Computed values

When Sn (Fd-3m) is measured, the volume is 34.19 Å³/atom (diffraction). At the GFN1-xTB (tight binding) level, diamond cubic tin shows a mean atomic volume of 34 A^3/atom.
According to GGA-PBEsol, NbTi2CN2 in P3m1 has a mean atomic volume of 10 A^3/atom.
At the r2SCAN meta-GGA level, B2NP in P-4m2 shows a mean atomic volume of 9 A^3/atom.
At the GGA-PBE level, NiRuWTi in F-43m shows a mean atomic volume of 14 A^3/atom.
According to GGA-PBEsol, B2 cobalt aluminide has a mean atomic volume of 11 A^3/atom.
Measurements on unstrained Rb2Se (Fm-3m) find a volume of 42.97 Å³/atom (diffraction). According to PET-MAD-S 1.6 (machine-learned potential), antifluorite rubidium selenide in Fm-3m (-1.2% isotropic strain within the (001) plane) has a mean atomic volume of 43 A^3/atom.
In the lab, KBr (Fm-3m) shows a volume of 35.94 Å³/atom (diffraction). At the GGA-PBE level, rock-salt potassium bromide in Fm-3m shows a mean atomic volume of 38 A^3/atom.
According to DFT-LDA, ZrCo2Si2 in I4/mmm has a mean atomic volume of 13 A^3/atom.
As measured, SrF2 (Fm-3m) at ambient pressure has a volume of 16.26 Å³/atom (diffraction). At the PET-OMAD-S (machine-learned potential) level, fluorite-type strontium fluoride (at 20 gigapascals) shows a mean atomic volume of 13 A^3/atom.
In the lab, Rb (Im-3m) shows a volume of 88.70 Å³/atom (90 K, diffraction). According to PET-OMat-S (machine-learned potential), bcc rubidium has a mean atomic volume of 90 A^3/atom.
According to GGA-PBE, InB3N4 in P-43m has a mean atomic volume of 8 A^3/atom.
According to MACE-MPA-0 (machine-learned potential), AlRu2Mo in Fm-3m has a mean atomic volume of 14 A^3/atom.
At the GGA-PBE level, zinc-blende AlP in F-43m shows a mean atomic volume of 21 A^3/atom.
In experiments on AgLi (Pm-3m), the volume is 15.90 Å³/atom (diffraction). According to GGA-PBEsol, CsCl-type AgLi has a mean atomic volume of 15 A^3/atom.
In the lab, TaN (P-62m) shows a volume of 11.34 Å³/atom (diffraction). According to GGA-PBEsol, TaN in P-62m has a mean atomic volume of 11 A^3/atom.
According to GGA-PBEsol, ZnHgTe2 in P-4m2 has a mean atomic volume of 31 A^3/atom.
At the DFT-LDA level, AgIn in P-3m1 shows a mean atomic volume of 20 A^3/atom.
According to GGA-PBEsol, AlBP2 in R3m (-1.5% isotropic strain within the (11-20) plane) has a mean atomic volume of 15 A^3/atom.
According to RPBE, Hf2ZrTiN4 in I-4m2 has a mean atomic volume of 12 A^3/atom.
At the GGA-PBEsol level, Ga3N2P in P3m1 shows a mean atomic volume of 14 A^3/atom.
At the GGA-PBE level, PdSiGe in I-4m2 shows a mean atomic volume of 18 A^3/atom.
At the GGA-PBEsol level, NbTiN2 in P-6m2 shows a mean atomic volume of 10 A^3/atom.
At the vdW-DF-cx level, Rh2CaP2 in I4/mmm shows a mean atomic volume of 16 A^3/atom.
According to GGA-PBE, TaHf2C3 in P-3m1 has a mean atomic volume of 12 A^3/atom.